DFT results

Task: estimate the r2SCAN+rVV10 result for LiCa2IBr2ClF (P-1).
Answer: calculated Eg^dir 5.17 eV

Task: estimate the HSE06 hybrid DFT result for ZnBeTe₂ (I4̄2d, #122).
Answer: calculated Eg^dir 2.83 eV

Q: What does HSE06 hybrid DFT give for Cu₂InAlTe₄ (I4̄, #82)?
A: The calculated Eg^dir is 1.56 eV, the calculated band gap including spin-orbit coupling is 1.32 eV, the ρ_calc is 5.56 g/cm³ and the decomposition energy (negative if stable) is 3 meV atom⁻¹.

Q: What does HSE06 hybrid DFT give for NbReO6 (P-421m)?
A: The calculated Eg^dir is 3.40 eV and the calculated band gap including spin-orbit coupling is 3.35 eV.

Q: What does r2SCAN meta-GGA give for ordered Mg₀.₇₅Zn₀.₂₅O (Pmmm, #47)?
A: The calculated Eg^dir is 4.30 eV.

Q: What does HSE06 hybrid DFT give for LiReO₂F₄ (P4̄2₁m, #113)?
A: The calculated Eg^dir is 5.01 eV.

Q: What does HSE06 hybrid DFT give for Ca₂Hf₇O₁₆ (P3̄1c, #163)?
A: The calculated Eg^dir is 5.89 eV and the calculated band gap including spin-orbit coupling is 5.90 eV.

Q: What does HSE06 hybrid DFT give for Tl₄Sr₅O₇ (C2/m, #12)?
A: The calculated Eg^dir is 2.93 eV and the ρ_calc is 6.97 g/cm³.

Q: What does HSE06 hybrid DFT give for CsCaYTe₃ (P2₁/m, #11)?
A: The calculated Eg^dir is 1.99 eV and the calculated band gap including spin-orbit coupling is 1.72 eV.

Q: What does HSE06 hybrid DFT give for MgB4 (Pnma)?
A: The calculated Eg^dir is 1.11 eV.

Q: What does HSE06 hybrid DFT give for Cs₂TcO₃F₃ (P6₃mc, #186)?
A: The calculated Eg^dir is 4.63 eV.

Q: What does HSE06 hybrid DFT give for Na₂SnS₃ (C2/m, #12)?
A: The calculated Eg^dir is 2.77 eV and the calculated band gap including spin-orbit coupling is 2.61 eV.

Q: What does HSE06 hybrid DFT give for CaPd₃Ti₄O₁₂ (Im3̄, #204)?
A: The calculated Eg^dir is 2.15 eV, the calculated band gap including spin-orbit coupling is 2.13 eV, the ρ_calc is 5.93 g/cm³ and the decomposition energy (negative if stable) is 90 meV atom⁻¹.

Q: What does HSE06 hybrid DFT give for LuScAl2O6 (P21/m)?
A: The calculated Eg^dir is 6.93 eV, the ρ_calc is 6.39 g/cm³ and the decomposition energy (negative if stable) is 40 meV atom⁻¹.

Task: estimate the HSE06 hybrid DFT result for Mg₁₀Sb₂Te₇ (I4̄m2, #119).
Answer: calculated Eg^dir 2.16 eV and calculated band gap including spin-orbit coupling 1.96 eV

Q: What does HSE06 hybrid DFT give for BaThAlP₃ (Pnma, #62)?
A: The calculated Eg^dir is 0.81 eV.

Task: estimate the HSE06 hybrid DFT result for NbVO₅ (P2₁/m, #11).
Answer: calculated Eg^dir 3.35 eV and calculated band gap including spin-orbit coupling 3.27 eV

Task: estimate the HSE06 hybrid DFT result for Hf₃TaNi₄InSn₃ (P4̄2m, #111).
Answer: calculated Eg^dir 0.54 eV and calculated band gap including spin-orbit coupling 0.49 eV

Q: What does HSE06 hybrid DFT give for ordered ZnTe₀.₈S₀.₂ (Imm2, #44)?
A: The calculated Eg^dir is 2.00 eV and the calculated band gap including spin-orbit coupling is 1.80 eV.

Task: estimate the HSE06 hybrid DFT result for MgZnO2 (Pbam).
Answer: calculated Eg^dir 3.74 eV
Measurements on MgZnO2 (alloy, P63mc) find a band gap of 4.5 eV (film).

Task: estimate the HSE06 hybrid DFT result for La₄O₅Se (P3̄m1, #164).
Answer: calculated Eg^dir 3.59 eV and calculated band gap including spin-orbit coupling 3.34 eV

Task: estimate the HSE06 hybrid DFT result for PbZn₂O₄ (Cmmm, #65).
Answer: calculated Eg^dir 1.46 eV

Task: estimate the HSE06 hybrid DFT result for K2NiF4-type Ca₂SiO₄ (I4/mmm, #139).
Answer: calculated Eg^dir 6.95 eV

Task: estimate the r2SCAN+U result for CdMn₁₂Al₇Si₁₁O₄₄(AsO₄) (P1, #1).
Answer: calculated Eg^dir 3.57 eV and calculated band gap including spin-orbit coupling 3.54 eV

Task: estimate the HSE06 hybrid DFT result for Cu₂SiSeS₂ (Cc, #9).
Answer: calculated Eg^dir 2.24 eV and ρ_calc 4.35 g/cm³

Q: What does HSE06 hybrid DFT give for 10H-SiC (P3m1, #156)?
A: The calculated Eg^dir is 4.56 eV.
Experimentally, SiC (cubic, F-43m) has a smallest direct gap of 6.0 eV (300 K).

Task: estimate the HSE06 hybrid DFT result for Mg3CdS4 (I4/mmm).
Answer: calculated Eg^dir 3.00 eV and calculated band gap including spin-orbit coupling 1.95 eV

Task: estimate the r2SCAN meta-GGA result for SrLaAlGeO6 (P4/nmm).
Answer: calculated Eg^dir 4.15 eV

Task: estimate the HSEsol result for SiAs₂O₅ (P2₁, #4).
Answer: calculated Eg^dir 5.45 eV, calculated band gap including spin-orbit coupling 5.34 eV, ρ_calc 3.56 g/cm³ and decomposition energy (negative if stable) 51 meV atom⁻¹

Task: estimate the HSE06 hybrid DFT result for CdI2-type GeI₂.
Answer: calculated Eg^dir 2.96 eV, calculated band gap including spin-orbit coupling 2.53 eV, ρ_calc 4.54 g/cm³ and decomposition energy (negative if stable) -15 meV atom⁻¹
When GeI2 (P-3m1) is measured, the band gap is 2.59 eV (optical measurement).

Task: estimate the HSE06 hybrid DFT result for Sr7CuPd8F48 (P1).
Answer: calculated Eg^dir 3.41 eV

Task: estimate the HSE06 hybrid DFT result for LaMgPO (P4/nmm, #129).
Answer: calculated Eg^dir 2.27 eV, ρ_calc 4.49 g/cm³ and decomposition energy (negative if stable) 136 meV atom⁻¹